Simulation summary

Compound  Space group  Case  measured  Functional  Remark  Result
SnTiO<sub>4</sub>  Pnc2  -0.8% uniaxial strain along [010]  -  HSE03  -  theoretical min. direct gap 4.217 eV
WSTe  -  2D form, +0.5% biaxial strain in its plane  -  Stillinger-Weber (force field)  without LO-TO splitting  maximum zone-center phonon frequency (no LO-TO splitting) 484 cm^-1
ZrSrO<sub>3</sub>  Amm2  -  -  PBEsol  without LO-TO splitting  maximum zone-center phonon frequency (no LO-TO splitting) 563 cm^-1
SnCdO<sub>3</sub>  R3c  -  -  PBEsol  -  atomic volume 12.5 A^3/atom
ordered Sn<sub>0.25</sub>Si<sub>0.75</sub>O<sub>2</sub>  C2  -  -  PBE0  -  theoretical min. direct gap 6.046 eV
SrCsCl<sub>3</sub>  Cm  +1.5% uniaxial strain along [100], other dimensions held  -  PBEsol  -  effective mass of electrons 0.42 m₀
gamma-CuBr  -  -  volume = 23.09 Å³/atom (diffraction)  PBEsol  -  atomic volume 22.0 A^3/atom
MoNbTa<sub>2</sub>C<sub>4</sub>  R3m  -  -  optB88-vdW  -  density of states within about 0.2 eV of the Fermi energy 0.400 states/eV per atom
Mn3FeNi12  P4/mmm  +4.5% biaxial strain in the (001) plane  -  LDA  -  out-of-plane strain normal to (001) -5.549 %
ReTi<sub>2</sub>WS<sub>8</sub>  P-6m2  -  -  PBE+D3(BJ)  -  formation enthalpy -0.99 eV per atom
γ-Si3N4  Fd-3m  -  Si3N4 (amorphous): electron mass = 0.5 m_e (film, approximate value)  LDA  -  effective mass of electrons 0.38 m₀
NiFeAs<sub>2</sub>O<sub>8</sub>  Pc  -  -  PBE+U  -  atomic volume 17.1 A^3/atom
MnF<sub>2</sub>  P4<sub>2</sub>/mnm  on the lattice of NiF2  unstrained MnF2 (P42/mnm): ordered moment = 5.12 μB (for Mn, neutron powder diffraction)  PBE  -  highest spin moment of any atom 3.975 μB
B1 HfN  -  -  -  PBE+SOC  -  density of states within about 0.2 eV of the Fermi energy 0.298 states/eV per atom; average v<sub>F</sub> 10.81 10⁵ m/s
ordered In<sub>0.5</sub>Ga<sub>0.5</sub>As  C2  C2 order  In0.5Ga0.5As (alloy, F-43m): band gap = 0.72 eV (polycrystal, 300 K, direct, n = 5e16 to 2.5e18 cm-3, photoconductivity)  PBEsol+D3(BJ)  -  theoretical E<sub>gap</sub> 0.00 eV
NbTi  Cmmm  -  -  PBEsol  without LO-TO splitting  maximum zone-center phonon frequency (no LO-TO splitting) 176 cm^-1
SrPbSn2O6  Pmn21  -  -  PBE  -  atomic volume 13.9 A^3/atom
PtReSe4  P3m1  at 0.5 GPa  -  LDA  -  density of states within about 0.2 eV of the Fermi energy 0.595 states/eV per atom; spin polarization ratio near the Fermi energy 65.79 %; highest spin moment of any atom 0.743 μB
ZrMo3Si8  C222  -  -  LDA  doubtful: it includes the strain energy of another functional's geometry  formation enthalpy -0.50 eV per atom
Sn<sub>2</sub>Ag<sub>3</sub>Au<sub>3</sub>  Amm2  -3.6% biaxial strain in the (001) plane  -  MACE-MPA-0 (machine-learned potential)  -  atomic volume 19.3 A^3/atom
ordered In<sub>0.5</sub>Ga<sub>0.5</sub>P  P3m1  -1% uniaxial strain along [1-100]  -  PBE  -  atomic volume 23.5 A^3/atom
ZnHgSiSe<sub>2</sub>S<sub>2</sub>  P-4  -3% biaxial strain in the (110) plane  -  PBEsol  -  effective mass of electrons 0.17 m₀
Ti<sub>2</sub>Co<sub>3</sub>Si<sub>4</sub>  P-3m1  -  -  r2SCAN  -  density of states within about 0.2 eV of the Fermi energy 0.627 states/eV per atom
wurtzite CdS  -  -  C33 = 91.83 GPa (wurtzite, single crystal, 300 K, adiabatic), C44 = 15.04 GPa (wurtzite), Poisson's ratio = 0.38 (hexagonal, polycrystal, 293 K), longitudinal speed of sound = 4.5 km/s (single crystal, 300 K, piezoelectrically active mode), transverse speed of sound = 1.84 km/s (wurtzite), Debye temperature = 219 K  AM05  -  single-crystal elastic constant C33 85.76 GPa; single-crystal elastic constant C44 14.44 GPa; Voigt-Reuss-Hill Poisson ratio ν<sub>VRH</sub> 0.364; polycrystalline longitudinal elastic wave velocity v<sub>l</sub> 4.076 km s⁻¹; S-wave velocity of the polycrystalline material 1.882 km s⁻¹; θ<sub>D</sub>^el 214.9 K
TiSnO<sub>2</sub>  P-6  -  -  PBE  -  formation enthalpy -1.72 eV per atom
wurtzite ZnS  P63mc  -1.5% biaxial strain in the (0001) plane, other dimensions held  -  PBE  -  average nearest-neighbor distance 2.333 Å; smallest first-neighbour distance of sulfur 2.333 Å; distance from sulfur to the furthest atom in its first coordination sphere 2.344 Å
Al2AsSb  R3m  -  -  revPBE+D3(BJ)  -  harmonic mean of the directional hole effective masses 0.218 m₀; modulus of rigidity (Hill average) 36.18 GPa; VRH Young's modulus 91.58 GPa; single-crystal elastic constant C11 119.8 GPa; single-crystal elastic constant C12 40.12 GPa
ScInCu<sub>2</sub>O<sub>4</sub>  P-3m1  on the lattice of Cu2InAlO4  -  SevenNet-l3i5 (machine-learned potential)  without LO-TO splitting  maximum zone-center phonon frequency (no LO-TO splitting) 792 cm^-1
V<sub>2</sub>Cd<sub>4</sub>O<sub>7</sub>  Cmce  -  -  PBE+U  -  atomic volume 13.1 A^3/atom
NiAs-type SnCu  P6<sub>3</sub>/mmc  -  -  LDA  -  theoretical E<sub>gap</sub> 0.00 eV
TiMoTe4  C2/m  -  -  rev-vdW-DF2  -  density of states within about 0.4 eV of the Fermi energy 0.735 states/eV per atom
Sc<sub>3</sub>C<sub>2</sub>Cl  P-3m1  -  -  PBE  -  atomic volume 15.1 A^3/atom